Computed values

chalcopyrite AgGaSe2, geometry optimized with r2SCAN by r2SCAN with independent particles and G0W0's gap, where absorption reaches 1 per μm -> calculated optical gap 1.76 eV [lab value: band gap 1.83 eV]
wurtzite-stannite Cu2CdGeS4 in Pmn21, on the r2SCAN structure by G0W0 and the Wannier-Mott model, for the lowest exciton, which may be dark or indirect (remark: with the binding by the Wannier–Mott model) -> calculated optical gap 1.61 eV [lab value: band gap 2.05 eV (orthorhombic)]
marcasite FeTe2 in Pnnm, on the r2SCAN structure by G0W0 and the Wannier-Mott model, for the lowest exciton, which may be dark or indirect (remark: estimated for the indirect exciton, with the direct one at 1.10 eV, and with the binding by the Wannier–Mott model) -> calculated optical gap 0.62 eV [lab value: band gap 0.35 eV (electrical transport)]
Cu2ZnSiS4 in Pmn21, on the r2SCAN structure by G0W0 and the Wannier-Mott model, for the lowest exciton, which may be dark or indirect (remark: with the binding by the Wannier–Mott model) -> calculated optical gap 2.70 eV [lab value: band gap 3.04 eV (orthorhombic, wurtzite-derived)]
In1 Na1 Se2 in R-3m, rhombohedral, geometry optimized with r2SCAN by G0W0 and the Wannier-Mott model, for the lowest exciton, which may be dark or indirect (remark: estimated for the indirect exciton, with the direct one at 2.36 eV, and with the binding by the Wannier–Mott model) -> calculated optical gap 2.18 eV
Cs1 Cu1 S3 Zr1 in Cmcm, orthorhombic, geometry optimized with r2SCAN by G0W0 and the Bethe-Salpeter equation, for the lowest exciton, which may be dark or indirect -> calculated optical gap 1.48 eV [lab value: band gap 1.42 eV (diffuse reflectance)]
Ba1 O8 Se1 V2 in Pnma, orthorhombic, geometry optimized with r2SCAN by G0W0 and the Bethe-Salpeter equation, for the lowest exciton, which may be dark or indirect -> calculated optical gap 2.46 eV [lab value: band gap 2.13 eV (powder, UV-vis diffuse reflectance)]
gamma-CuI in F-43m, cubic, after r2SCAN+rVV10 structural relaxation by G0W0 and the Wannier-Mott model, for the lowest exciton, which may be dark or indirect (remark: with the binding by the Wannier–Mott model) -> calculated optical gap 2.92 eV [lab value: band gap 2.95 eV (sphalerite, 298 K, direct)]
Cu1 Rb1 Se3 Zr1 in Cmcm, orthorhombic, after r2SCAN+rVV10 structural relaxation by G0W0 and the Wannier-Mott model, for the lowest exciton, which may be dark or indirect (remark: with the binding by the Wannier–Mott model) -> calculated optical gap 1.09 eV [lab value: band gap 0.95 eV (diffuse reflectance)]
Ag1 I1 O3 in Pca21, orthorhombic, after r2SCAN+rVV10 structural relaxation by G0W0 and the Bethe-Salpeter equation, for the lowest exciton, which may be dark or indirect -> calculated optical gap 3.81 eV [lab value: band gap 3.4 eV (approximate value)]
wurtzite ZnO in P63mc, on the r2SCAN structure by r2SCAN with independent particles and G0W0's gap, where absorption reaches 1 per μm -> calculated optical gap 3.14 eV [lab value: band gap 3.3 eV (hexagonal)]
zircon-type YVO4, geometry optimized with r2SCAN by G0W0 and the Bethe-Salpeter equation, for the lowest exciton, which may be dark or indirect -> calculated optical gap 3.94 eV [lab value: band gap 3.8 eV]
ordered Ba0.5Sr0.5TiO3 in Fm-3m, cubic, geometry optimized with r2SCAN by G0W0 and the Bethe-Salpeter equation, for the lowest exciton, which may be dark or indirect -> calculated optical gap 2.97 eV [lab value: Ba0.5Sr0.5TiO3 (alloy, Pm-3m): optical gap 3.96 eV (film)]
Ba1 S5 Sn2 in Pccn, orthorhombic, after r2SCAN+rVV10 structural relaxation by G0W0 and the Wannier-Mott model, for the lowest exciton, which may be dark or indirect (remark: estimated for the indirect exciton, with the direct one at 2.72 eV, and with the binding by the Wannier–Mott model) -> calculated optical gap 2.62 eV [lab value: Ba1 S5 Sn2 (orthorhombic): band gap 2.35 eV (single crystal, approximate value)]